Simulation summary

| Crystal | Space group | Case | Functional | Cell volume per atom [Å3/atom] | experiment |
|---|---|---|---|---|---|
| Ga$_4$NP$_2$As | R3m, #160 | - | PET-MAD-S 1.6 (machine-learned potential) | 19 | - |
| Zn$_3$MgO$_4$ | I$\bar{4}$2m, #121 | -1.5% (100) biaxial strain | DFT-PBE | 12 | - |
| AlScSb$_2$ | P3m1, #156 | - | DFT-PBE | 33 | - |
| PbHF | F-43m | - | DFT-PBE | 17 | - |
| PbFCl-type LaOCl | - | - | DFT-PBE | 20 | volume 19.46 Å³/atom (diffraction) |
| cubic TiCaO$_3$ | - | - | rigid-ion Morse (force field) | 11 | TiCaO3 (Pnma): volume 11.18 Å³/atom (diffraction) |
| Sr2HfPbO6 | Fm-3m | at 3 GPa | DFT-r2SCAN | 14 | - |
| 3C-SiC | - | +1% (001) biaxial strain | Tersoff (force field) | 10 | unstrained SiC (F-43m): volume 10.35 Å³/atom (diffraction) |
| AlGa$_2$As$_3$ | Cm, #8 | - | DFT-PBEsol | 23 | - |
| Sr2ZrTiO6 | I4/m | +1.5% biaxial strain in the (001) plane | MACE-MPA-0 (machine-learned potential) | 14 | - |
| AlRu$_8$Ta$_3$ | R3m, #160 | - | PET-OMat-S (machine-learned potential) | 15 | - |
| MgSiO3 | Pbcn | - | rigid-ion Morse (force field) | 11 | volume 10.76 Å³/atom (298 K, diffraction) |
| MnNaO$_2$ | P$\bar{1}$, #2 | -2% (001) biaxial strain | MACE-MPA-0+D3(BJ) (machine-learned potential) | 11 | unstrained MnNaO2 (C2/m): volume 10.70 Å³/atom (diffraction) |
| Au$_2$O$_3$ | Fdd2, #43 | - | DFT-r2SCAN | 13 | volume 12.95 Å³/atom (diffraction) |
| AlInGaN$_3$ | C2/m, #12 | - | PET-OMat-S+D3(BJ) (machine-learned potential) | 10 | - |
| SrTiNi2As2 | R3m | - | PET-OMat-S (machine-learned potential) | 19 | - |